First-principles data

Crystal & Symmetry & Case & Method & Remark & Result & expt. \\
\hline
Bi2 S6 Sb1 Sc1 & P1 & - & DFT (r2SCAN) & doubtful & harmonic average of the effective mass of holes over crystal directions 1.018 mₑ & - \\
potassium lithium palladium chloride (KLiPdCl6) & P312 & under biaxial strain of -0.8% in the (11-20) plane & DFT (r2SCAN) & without LO-TO splitting & ω_max(Γ) 347 cm-1 & - \\
In3C2 & R-3m & - & PET-OMAD-S (machine-learned potential) & without LO-TO splitting & ω_max(Γ) 368 cm-1 & - \\
Ca-Mn-Bi compound CaMn2Bi2 & P-3m1 & - & DFT (PBEsol) & not the ground state & computed bandgap energy 0.00 eV & - \\
molybdenum aluminum germanide (Mo6AlGe) & Pm-3 & - & MACE-MPA-0 (machine-learned potential) & - & average volume per atom 15.4 Å^3/atom & - \\
Ca2AuSi & Fm-3m & - & DFT (PBEsol) & - & frequency of the lowest Γ-point optical mode (negative values denote imaginary frequencies) 72.01 cm-1 & - \\
hexagonal magnesium diboride & - & +3% strain along the [11-20] axis, no transverse cell relaxation & PET-OMAD-S (machine-learned potential) & - & frequency of the lowest Γ-point optical mode (negative values denote imaginary frequencies) 305.3 cm-1 & - \\
As3 Sc4 Te1 & Cmmm & - & MS1 & - & electronic DOS in a window of about ±0.4 eV centered on the Fermi energy 0.283 states/eV per atom & - \\
Ti5S2Se6Te2 & P3m1 & - & DFT-LDA & doubtful: it includes the strain energy of another functional's geometry & E_form -1.08 eV/atom & - \\
Ru-Cu-Al compound Ru2CuAl6 & P-3m1 & - & DFT (PBEsol) & - & average volume per atom 16.2 Å^3/atom & - \\
Mg4Bi6O13 & Amm2 & - & DFT (PBEsol) & - & incompressibility 70 GPa & - \\
francium silver indium chloride (Fr2AgInCl6) & Fm-3m & - & PBEsol+SOC & doubtful: it includes the strain energy of another functional's geometry & E_form -1.40 eV/atom & - \\
A15 V3Au & Pm-3n & -2.4% biaxial strain in the (001) plane & DFT (PBEsol) & doubtful: the average over energy may be far from the value at the Fermi level itself, and can even change the other way & electronic DOS in a window of about ±0.2 eV centered on the Fermi energy 1.673 states/eV per atom & - \\
tantalum cobalt silicide (TaCoSi) & Cmcm & - & DFT (r2SCAN) & - & unit cell dimension a 3.554 Å; lattice constant b 9.039 Å; lattice constant c 4.885 Å; crystallographic density Dx 11.34 g cm⁻³; average nearest-neighbor distance ⟨dNN⟩ 2.379 Å & - \\
KHS (potassium hydrogen sulfide) & P21/m & under biaxial strain of -1.2% in the (001) plane & DFT (r2SCAN) & - & unit cell dimension a 4.302 Å; lattice constant b 4.868 Å; lattice constant c 6.612 Å; crystallographic density Dx 1.761 g cm⁻³; average nearest-neighbor distance ⟨dNN⟩ 1.864 Å; minimum distance from H to its nearest neighbors 1.345 Å & KHS (P21/m): a = 4.306, b = 4.91, c = 6.538 Å (4 K, neutron powder diffraction, on the paper's own axes); unstrained KHS (rhombohedral, R-3m): density 1.69 g/cm³ (directly measured, not from X-rays) \\
Al1 As1 B2 Ga1 Sb3 & Pm & - & SevenNet-l3i5 (machine-learned potential) & - & average volume per atom 22.5 Å^3/atom & - \\